Computed values

- rhombohedral ordered Cd0.2Zn0.8Se0.4Te0.6 (space group R3m), uniaxial [1-100] strain of +2%: r²SCAN-L calculated band gap 0.49 eV
- monoclinic ZnInF5 (space group C2/c): GGA-PBEsol cell volume per atom 13.6 A^3/atom
- gallium arsenide, [110], [001] shear strain component = +1.5%: r²SCANh calculated smallest valence-to-conduction band gap at the same k-point 1.490 eV, total energy per atom referenced to zero strain 0.977 meV per atom, shear stress 0.923 GPa [expt.: unstrained GaAs (zincblende, F-43m): band gap 1.42 eV (300 K, spectroscopic ellipsometry)]
- rhombohedral ordered NbGa0.5Al1.5 (space group R-3m): PET-MAD-S 1.6 (machine-learned potential) Voigt–Reuss–Hill shear modulus 93.01 GPa, Young's modulus (Voigt–Reuss–Hill average) 229.2 GPa, elastic stiffness c11 269.1 GPa, elastic stiffness c12 76.52 GPa, elastic stiffness c13 81.83 GPa, elastic stiffness c33 265.3 GPa
- tetragonal Nb3Ni2 (space group I4/mmm): GGA-PBEsol softest optical mode frequency at q = 0 (negative if unstable) 110.1 cm⁻¹, basal-plane ρ_e-ph at 300 K 20.91 μΩ-cm, phonon contribution to the c-axis resistivity at 300 K 42.39 μΩ-cm, EPC constant λ 0.554, electron mean free path (EMFP) at 300 K 4.344 nm
- monoclinic Nb3W2Mo (space group P2/m), uniaxial [001] strain of +2.25%: GGA-PBEsol cell volume per atom 16.5 A^3/atom
- monoclinic ordered CaCu2Se1.5S0.5 (space group Cm): HSE maximum phonon frequency at Γ (simulation cell) 255.4 cm⁻¹, energy relative to the composition-weighted average of CaCu2S2 and CaCu2Se2 in their P-3m1 forms 5.113 meV per atom
- rhombohedral KClF6 (space group R-3), under uniaxial strain of +2.25% in the [11-20] direction, other dimensions fixed: r²SCAN+D3(BJ) static ε_r 11.1